DFT results

HISS predicts that V5Si (Cmmm) has an electronic density of states near the Fermi level (within about 0.2 eV) of 0.482 states/eV per atom.

PET-OMat-S (machine-learned potential) gives Ga4NP2As (Pmm2) (on the lattice of Ga4NP2Sb) a lowest zone-centre optic mode frequency (negative when imaginary) of 72.58 cm-1.

AM05 predicts that Cu₂CdSnSSe₃ (Cm) (remark: doubtful: it includes the strain energy of another functional's geometry) has a heat of formation of -0.4 eV atom⁻¹.

DFT-HSE06 gives KRhSe₂ (R3m) (biaxial ε_∥ = +1.5%, (0001) plane) (remark: without LO-TO splitting) a highest phonon wavenumber at q = 0 (without LO–TO splitting) of 246 cm-1.

DFT-r2SCAN gives Sn4SiGe3 (Cm) (+0.5% uniaxial strain along [001]) (remark: without LO-TO splitting) a highest phonon wavenumber at q = 0 (without LO–TO splitting) of 356 cm-1.

DFT-r2SCAN predicts that Hf₂ZrNi (P4/mmm) has a heat of formation of -0.2 eV atom⁻¹.

Experiment gives ZnV2O6 (C2/m) at ambient pressure a smallest direct gap of 2.6 eV (powder, diffuse reflectance). OFR2 gives zinc metavanadate (Amm2) (at 4 GPa) a theoretical smallest direct gap of 1.586 eV.

In the lab, CuAl2 (I4/mcm) shows a volume of 14.96 Å³/atom (diffraction). DFT-PBEsol predicts that copper dialuminide (P2/m) has a volume per atom of 14 Å3/atom.

HSE06+D3(BJ) gives dehydroxylated pyrophyllite (Al₂Si₄O₁₁) a lowest zone-centre optic mode frequency (negative when imaginary) of 79.41 cm-1.

PET-MAD-S 1.6 (machine-learned potential) predicts that Hg₃Zn₅S₅Se₃ (P3m1) has a heat of formation of -0.6 eV atom⁻¹.

r2SCAN+D4 predicts that Sr₂SiF₈ (C2/m) has a heat of formation of -3.9 eV atom⁻¹.

GLLB-SC predicts that Ca₂ZrSnN₄ (P2/m) has an orientationally averaged effective hole mass (harmonic average) of 0.551 m_e.

HSE12s gives L12 Ni₃Fe (Pm3̄m) (biaxial ε_∥ = +2.4%, (001) plane) a lowest zone-centre optic mode frequency (negative when imaginary) of 190.8 cm-1.

DFT-PBEsol predicts that PdAg (Pmma) has a unit cell dimension a of 4.607 Å, a lattice constant b of 2.785 Å, a lattice parameter c of 4.848 Å, a ρ of 11.44 g/cm^3 and a mean nearest-neighbour distance of 2.780 Å.

SevenNet-0 (machine-learned potential) predicts that ScAuF₄ (P4/mmm) has a lowest zone-centre optic mode frequency (negative when imaginary) of 34.56 cm-1.

HSE06+D3 predicts that 2H-tin disulfide has a lowest zone-centre optic mode frequency (negative when imaginary) of 205.9 cm-1.

SevenNet-l3i5 (machine-learned potential) predicts that CdHe2SnF6 (Fm-3m) (remark: without LO-TO splitting) has a highest phonon wavenumber at q = 0 (without LO–TO splitting) of 547 cm-1.

DFT-HSE06 predicts that Ti₂PtN (R3̄m) (same cell size and shape as Ti₂RhN) has an electronic density of states near the Fermi level (within about 0.2 eV) of 0.392 states/eV per atom and a ⟨v_F⟩ of 4.992 10⁵ m/s.

HISS gives InGa₃Sb₄ (Cm) a conduction-band effective mass of 0.05 m_e.

DFT-r2SCAN predicts that YTiNb2Ge2 (P4mm) has a ρ of 6.736 g/cm^3, a mean nearest-neighbour distance of 2.777 Å, a unit cell dimension a of 3.893 Å, a lattice parameter c of 7.608 Å and a mean distance between the titanium site and the 13 closest atoms of 3.179 Å.

r2SCAN+SOC predicts that TaMoRu2Au2 (Amm2) (remark: doubtful: it includes the strain energy of another functional's geometry) has an E_mix (ref. TaRuAu and MoRuAu, both I4mm) of 15.27 meV atom⁻¹.

MS-PBEl gives W₂IrRu (P4/mmm) a heat of formation of -0.1 eV atom⁻¹.

PET-MAD-S 1.6+D3(BJ) (machine-learned potential) predicts that Bi₂OS₂ (P4/nmm) (biaxial ε_∥ = +1%, (001) plane) (remark: without LO-TO splitting) has a highest phonon wavenumber at q = 0 (without LO–TO splitting) of 469 cm-1.

DFT-PBEsol gives In2Ga3AsBi4 (Imm2) a heat of formation of 0.0 eV atom⁻¹.

vdW-DF3-opt1 gives lanthanum dibromide (R3m) (biaxial ε_∥ = +2.4%, (0001) plane) a ⟨v_F⟩ of 1.029 10⁵ m/s, an E(ε) − E(0) of 6.193 meV atom⁻¹ and an average in-plane stress (σ_xx + σ_yy)/2 (tensile > 0) of 1.242 GPa.

rev-vdW-DF2 gives CuAgCdSnSTe₃ (P1) (remark: doubtful: it includes the strain energy of another functional's geometry) an E_mix (ref. Ag₂CdSnSTe₃ and Cu₂CdSnSTe₃, both Cm) of -2.763 meV atom⁻¹.

DFT-r2SCAN gives Bi₂InSbTe₆ (Cm) a conduction-band effective mass of 0.28 m_e.

HSE06+D3(BJ) predicts that Mo₃WS₄Se₄ (P1) has a heat of formation of -0.9 eV atom⁻¹.

DFT (LDA) predicts that Ta₂HfW₅ (Pmm2) (remark: doubtful: it includes the strain energy of another functional's geometry) has a heat of formation of 0.1 eV atom⁻¹.

vdW-DF2 gives L10 VPt (ε_biax = +4.5% in the (100) plane, all other strains zero) (remark: without LO-TO splitting) a highest phonon wavenumber at q = 0 (without LO–TO splitting) of 127 cm-1.

r2SCAN+SOC predicts that SrYZn₄ (Immm) has an electronic density of states near the Fermi level (within about 0.2 eV) of 0.664 states/eV per atom.

DFT-HSE06 gives Ir₂CuAl (P4mm) a volume per atom of 13 Å3/atom.